Simulation summary

Compound; Symmetry; System; experiment; Method; Remark; Result
Ru; #225; neutral native Ru interstitial (Ru(i)), 27-atom cell, from the pure elements; -; PBEsol; -; formation energy E_f 7.92 eV
ZnCd3S2Se2; #156; Mg on the Zn site (Mg(Zn)), 1 in 4; -; PBEsol; -; substitution energy E_sub -1.48 eV
Sn2ZnNi; #164; (10-10) surface plane, 14.4 Å film; -; PBEsol; -; E_vac − EF 4.39 eV
Al16Ir7Ti6; #225; neutral antisite Ti on the Al sublattice (Ti(Al)) (13-fold site), 29-atom cell; -; r2SCAN; -; "average outward movement of the atoms coordinating the defect site 0.013 Å; maximum atomic displacement in the host lattice 0.047 Å"
FeCo; #74; (001) surface plane, 8.1 Å film; -; PBE; -; magnetic moment per atom 2.28 Bohr magnetons per atom
AlGa3N4; #156; Se on the N site (Se(N)) (site 1 of 4), 1 in 16; -; PBE+D3(BJ); doubtful: it includes the strain energy of another functional's geometry; substitution energy E_sub 3.58 eV
Al6NiRh3RuIr; #69; -; -; PBE; -; average distance between Ir and its 8 nearest neighbours 2.599 Å
WTiIr2O8; Immm; (001) surface, 9.8 Å film; -; PBEsol; -; E_vac − EF 5.20 eV
ZnMn; #221; -; -; WC; not the ground state; magnetic moment per atom 1.42 Bohr magnetons per atom
wurtzite AlN; #186; (11-20) surface plane, 9.3 Å film; AlN (P63mc): ionisation energy = 9.5 eV (air-exposed epitaxial film, unchanged after sputter and anneal, synchrotron ARUPS); PBEsol; -; ionisation energy 5.91 eV
orthorhombic SnS; #62; freestanding sheet, 1 layer; -; MACE-MPA-0 (machine-learned potential); doubtful: it includes the strain energy of another functional's geometry; ΔHf -0.41 eV/atom
KMgAs; Pmmn; under -3% of biaxial strain in the (100) plane (on the ordered crystal's own axes); -; PBEsol0; -; "calculated largest gap near EF 2.529 eV; calculated E_gap (HOMO-LUMO) 2.529 eV"
PbSnGe2; #115; P on the Ge site (P(Ge)), 25% P; -; AM05; -; density of electronic states g(E) within roughly 0.4 eV on either side of the Fermi level 0.275 states/eV per atom
PdP2; #15; -; band gap = 0.65 eV; LDA; -; calculated electronic band gap 0.20 eV
PdPtSe2S2; #2; neutral antisite Se on the Pt sublattice (Se(Pt)) (site 2 of 2), 24-atom cell, from the pure elements; -; PBEsol; doubtful: it includes the strain energy of another functional's geometry; formation energy E_f 1.41 eV
Be2CaGe2; #67; Al on the Ge site (Al(Ge)) (4-fold site), 1 in 12; -; PBE; -; substitution energy E_sub 0.03 eV
AgScP2S6; #163; freestanding sheet, 2 layers; -; r²SCAN+D3(BJ); -; "mean nearest-neighbor separation 2.153 Å; thickness between the outermost atoms 9.801 Å; average interlayer distance d 6.460 Å"
SnLaLiP2; #47; neutral vacancy on the Sn sublattice (V(Sn)), 30-atom cell, from the pure elements; -; AM05; doubtful: it includes the strain energy of another functional's geometry; formation energy E_f 0.15 eV
Zn4Se2TeS; #121; (100) surface plane, 5.7 Å film; -; WC; doubtful: it includes the strain energy of another functional's geometry; surface energy γ 0.38 J m⁻²
FeB; Pnma; (001) surface, 7.9 Å film; -; PBEsol; -; magnetic moment per atom 0.80 Bohr magnetons per atom
Ga2Sc2Mg; #127; (100) surface plane, 10.8 Å film; -; r2SCAN; -; surface energy γ 1.56 J m⁻²
AlCuTe2; #166; (11-20) surface plane, 7.9 Å film; -; PBEsol; -; ionisation energy 5.14 eV
Zn2MgO3; #119; neutral vacancy on the Zn sublattice (V(Zn)), 30-atom cell; -; LDA; -; "total spin moment ms of the cell 1.996 μB; max. atomic spin moment ms 0.181 μB"
GeSi5; #119; (100) surface plane, 3.9 Å film, hydrogen-capped; -; PBEsol; -; ionisation energy 5.03 eV
CuPt-ordered In2SbAs; R3m; (11-20) surface, 4.4 Å film; -; LDA; -; EA 3.95 eV
TiBr2Cl2; #3; -; -; PBE+D3(BJ); -; "mean nearest-neighbor distance dNN(Cl) 2.282 Å; mean nearest-neighbor distance dNN(Br) 2.427 Å"
GaAlN2; #123; -; -; PBEsol; -; volume 8.9 Å3/atom
NbSiC2; #160; neutral vacancy on the Nb sublattice (V(Nb)), 28-atom cell; -; PBE; doubtful; density of electronic states g(E) within roughly 0.4 eV on either side of the Fermi level 0.272 states/eV per atom
SnNbS4; #10; -; -; LDA; doubtful: it includes the strain energy of another functional's geometry; ΔHf -0.76 eV/atom
CuLi; #123; -; -; PBEsol; -; "volumetric mass density 4.745 g/cc; mean nearest-neighbor separation 2.512 Å; average distance between Li and its 12 nearest neighbours 2.598 Å; average distance between Cu and its 12 nearest neighbours 2.598 Å"
Na2SO4-V; -; -; a = 5.868, b = 9.829, c = 12.302 Å (diffraction, on the paper's own axes), density = 2.7 g/cm³ (thenardite); PBEsol; -; "lattice parameter a 5.879 Å; b 9.797 Å; c-axis lattice parameter 12.34 Å; volumetric mass density 2.655 g/cc; mean nearest-neighbor separation 1.735 Å; minimum distance between any two atoms 1.494 Å"
Nb2TaCN2; #71; (010) surface plane, 8.8 Å film; -; LDA; -; E_vac − EF 3.69 eV